Calculated properties

crystal  symmetry  case  theory  remark  magnetic moment per atom [μB/atom]  expt.
Mn2LaSi2  I4/mmm, tetragonal  -  DFT-r2SCAN  doubtful  0.90  net moment = 0.688 μB/atom (give or take 0.08, the ferromagnetic component of a canted order, at 3 K, by neutron diffraction, on a powder)
V2DyO6  P-31m, trigonal  -  HISS  -  0.44  -
Ni5Mn  P4/mmm, tetragonal  -  DFT-r2SCAN  not the ground state  1.21  -
NiCo5  P2/m  -  optB86b-vdW  -  1.44  -
SnRu2Ba  R-3m, rhombohedral  -  WC  -  0.21  -
Cu3Zr2Si  R-3m, rhombohedral  on the lattice of Zr2Rh3Si  DFT-r2SCAN  -  0.36  -
Mn3Al2Hf  P4/mmm, tetragonal  -  LDA (VWN)  doubtful: the result may owe much to the strain of another method's geometry  1.03  -
Au2Pd4MnMgN2  I4/mmm, tetragonal  -  AM05  not the ground state  0.35  -